First-principles data

1. KS8 (I4/mmm): DFT (PBEsol) energy of formation -0.15 eV/atom
2. Hf2AgNi3Al2 (P-4m2): r2SCAN meta-GGA energy of formation -0.46 eV/atom
3. BeCd2ZnS4 (R3m): DFT (PBEsol) energy of formation -0.71 eV/atom
4. NbPd (Pmma): RPA@r²SCAN energy of formation -0.31 eV/atom
5. Sc2ZrIn (Pmmm): DFT (PBEsol) energy of formation -0.24 eV/atom
6. Ti3Mo3IrAl (R3): HSE06 hybrid DFT energy of formation -0.42 eV/atom
7. TaPd2 (Cmcm): SevenNet-0 (machine-learned potential) energy of formation -0.43 eV/atom
8. MgCdHg2S4 (Pm): r²SCAN+D3(BJ)-ATM energy of formation -0.77 eV/atom
9. Zr2Co2Cu (Immm): AM05 (remark: doubtful: it includes the strain energy of another functional's geometry) energy of formation -0.29 eV/atom
10. BN (F-43m): DFT-LDA energy of formation -1.57 eV/atom; vs observed: formation enthalpy -266.9 kJ/mol (powder, 298.15 K, fluorine bomb calorimetry)
11. BaZnO2 (Cmcm): RPA@r²SCAN energy of formation -2.32 eV/atom
12. TiIrRuAl6 (P4mm): WC (remark: doubtful: it includes the strain energy of another functional's geometry) energy of formation -0.41 eV/atom